formula	symmetry	system	experiment	method	remark	result
Ti3Cu2In3	P-62m	(0001)-plane biaxial strain: +1.6%	-	TM	-	magnetic moment 0.07 μB per atom
Ag4Sn3Se8	R-3m	-	-	OFR2	-	calculated band gap 0.00 eV
YGaH6	Fm-3m	-	-	SevenNet-0 (machine-learned potential)	-	shear modulus (Hill average) 16.72 GPa; Young's modulus (Hill average) 41.92 GPa; elastic constant C11 78.53 GPa; elastic constant C12 3.24 GPa; elastic constant C44 9.03 GPa; Poisson's ratio (Hill average) 0.253
LaTi2FeO6	R3	-	-	PBEsol	-	density of states within about 0.2 eV of the Fermi level 0.613 states/eV per atom; spin polarisation near the Fermi level -87.90 %; largest spin moment on one atom 3.408 μB
Ag2CuInS4	I-42m	(001)-plane biaxial strain: +1.6%	-	HSE06	doubtful: the average over energy may be far from the value at the Fermi level itself, and can even change the other way	density of states within about 0.2 eV of the Fermi level 0.601 states/eV per atom
YCdAsO	P4/nmm	-	-	r2SCAN	-	electron effective mass 0.18 electron masses
InBi	P2_1/m	-	InBi (P4/nmm): volume 29.88 Å³/atom (diffraction)	r2SCAN	-	volume 30.2 Å³ per atom
ZnV2O6	C2	uniaxially strained by -3% along [100], zero transverse strain	-	PBEsol	-	mean distance to the nearest neighbour 1.733 Å; shortest distance from Zn to its first shell of neighbours 1.903 Å